DFT results

tetragonal KLiMgSe$_{2}$ (space group I-4m2) / PBEsol / atomic volume: 24.4 A^3/atom
tetragonal LaMo$_{5}$ (space group P4/mmm) / PBEsol / atomic volume: 17.6 A^3/atom
La2TiNbGe2 (space group P-4m2), +2% biaxial strain in the (001) plane / AM05 / atomic volume: 22.8 A^3/atom
Mg3CdS4 (space group P-43m), -0.75% uniaxial strain along [001] / PBEsol / atomic volume: 23.0 A^3/atom
trigonal Ti$_{6}$N (space group P-31m), +0.5% biaxial strain parallel to (0001) / HSE06 / atomic volume: 15.3 A^3/atom
fluorite-type CoSi2 (space group Fm-3m), +2% biaxial strain in the (110) plane / r2SCAN / atomic volume: 12.8 A^3/atom [experimental value: unstrained CoSi2 (Fm-3m): volume = 12.87 Å³/atom (diffraction)]
InAlN2 (space group R3m) / AM05 / atomic volume: 12.9 A^3/atom
trigonal BeZn$_{2}$SeTe$_{2}$ (space group P3m1) / PBEsol / atomic volume: 24.1 A^3/atom
cubic Zr$_{2}$RuPd (space group Fm-3m) / HSE06 / atomic volume: 17.8 A^3/atom
Sr2Mg3O5 (space group Immm) / rVV10 / atomic volume: 13.3 A^3/atom
tetragonal TaPdRhAl (space group I4/mmm) / HSE06 / atomic volume: 14.6 A^3/atom
orthorhombic BaSrCd$_{4}$In$_{2}$Ga$_{2}$ (space group Amm2) / r2SCAN / atomic volume: 26.2 A^3/atom
orthorhombic CaSbNO$_{2}$ (space group Ima2) / revPBE0 / atomic volume: 12.5 A^3/atom
rhombohedral KAlS$_{2}$ (space group R-3m) / r2SCAN / atomic volume: 20.4 A^3/atom
triclinic Au$_{2}$Tl$_{2}$I$_{3}$Br$_{5}$ (space group P1) / r2SCAN+rVV10 / atomic volume: 34.7 A^3/atom
orthorhombic Si$_{3}$C (space group Imm2), -4.5% biaxial strain parallel to (001) / CHGNet 0.3.0 (machine-learned potential) / atomic volume: 13.9 A^3/atom
tetragonal Zn$_{2}$SnGeP$_{4}$ (space group I-4) / PET-OMat-S (machine-learned potential) / atomic volume: 21.8 A^3/atom
tetragonal Pt$_{3}$Ni$_{2}$Au (space group P4/mmm) / HSE06 (remark: doubtful) / atomic volume: 14.5 A^3/atom
monoclinic CuC$_{4}$N$_{2}$H$_{4}$Cl$_{2}$ (space group C2/m), pressure: 6 GPa / HSE06+D3(BJ) / atomic volume: 9.7 A^3/atom [experimental value: CuC4N2H4Cl2 (C2/m) at ambient pressure: volume = 11.75 Å³/atom (295 K, diffraction)]
monoclinic Na$_{4}$AuI$_{2}$Cl (space group P2/m) / MACE-MPA-0+D3(BJ) (machine-learned potential) / atomic volume: 28.1 A^3/atom
Nb6CN2 (space group P-31m) / r2SCAN / atomic volume: 13.7 A^3/atom
tetragonal GaRh$_{3}$ (space group I4/mmm) / optB88-vdW / atomic volume: 14.1 A^3/atom
Na2In4I3Cl3 (space group C2) / PET-OMat-S (machine-learned potential) / atomic volume: 34.4 A^3/atom
hexagonal Ru$_{2}$Ir (space group P6$_{3}$/mmc) / r2SCAN / atomic volume: 13.7 A^3/atom